ZrV2S in Cmcm, on the lattice of ZrTi2S by HSE06 -> calculated VBM–CBM gap 0.00 eV
ScSbSeTe2 in R3m by vdW-DF-cx -> calculated VBM–CBM gap 0.61 eV
MoInO4 in P-3m1 by DD-r2SCANH -> calculated VBM–CBM gap 5.87 eV
Sn$_2$NiCo in P2$_1$/m, #11 by HSE06 -> calculated VBM–CBM gap 0.00 eV
TiMnFe2Ir2Al2 in P-4m2 by WC -> calculated VBM–CBM gap 0.00 eV
CsScCdF6 in P312 by r2SCANh -> calculated VBM–CBM gap 6.95 eV
Sn$_3$Cd$_4$Se$_2$Te$_5$ in R3m, #160 by PBEsol -> calculated VBM–CBM gap 0.00 eV
Ag$_3$Sc$_3$Te$_2$Se$_4$ in C2/m, #12, shear strain of +3.38% between the [001] and [010] directions by HSEsol -> calculated VBM–CBM gap 1.16 eV
β-NaFeO2-type zinc germanium dinitride, +0.75% [100] uniaxial strain by PBEsol -> calculated VBM–CBM gap 1.79 eV [observed: unstrained ZnGeN2 (Pna21): band gap 3.2 eV (powder, diffuse reflectance at room temperature)]
IrRe$_3$ in Pm-3m, #221, +2% biaxial (001) strain at constant perpendicular cell length by HSE12 -> calculated VBM–CBM gap 0.00 eV
MgKSbBr$_2$Cl$_4$ in C2, #5 by LDA -> calculated VBM–CBM gap 3.11 eV
C$_6$H$_4$F$_4$Br$_2$N$_2$ in P-1, #2 by DD-r2SCANH -> calculated VBM–CBM gap 7.12 eV
elpasolite AlLiK$_2$H$_6$ by PBEsol -> calculated VBM–CBM gap 2.34 eV
SrSi4O9 in P-6c2, on the lattice of BaSi4O9 by evGW@r2SCAN -> calculated VBM–CBM gap 7.46 eV
SnPb2TeO4Br2 in Amm2, +2.4% biaxial strain in the (100) plane, other dimensions held by r2SCANh -> calculated VBM–CBM gap 2.37 eV
SnTe (tin monotelluride) in Pm-3m, #221, pressurized to 2 GPa by MS2 -> calculated VBM–CBM gap 0.00 eV [observed: SnTe (rock salt, Fm-3m) at ambient pressure: band gap 0.18 eV]
C15 Cr$_2$Nb, -1% [110] uniaxial strain by PBEsol -> calculated VBM–CBM gap 0.00 eV
BaSbH in P1, #1, (010) in-plane biaxial strain of +1.5% by HSE06 -> calculated VBM–CBM gap 0.93 eV
VNi$_2$AgS$_4$ in P-42m, #111 by HSE06 (remark: doubtful) -> calculated VBM–CBM gap 1.23 eV
SrCuTeF in P4/nmm by mBEEF -> calculated VBM–CBM gap 1.73 eV
Au$_5$Pd$_3$Nb in Imm2, #44 by PBEsol -> calculated VBM–CBM gap 0.00 eV
SnH3Br in Cmc21 by HSEsol -> calculated VBM–CBM gap 4.85 eV
AuRh$_3$ in Pm-3m, #221 by PBEsol -> calculated VBM–CBM gap 0.00 eV
K2AuI3Br2 in P-1 by PBEsol -> calculated VBM–CBM gap 0.29 eV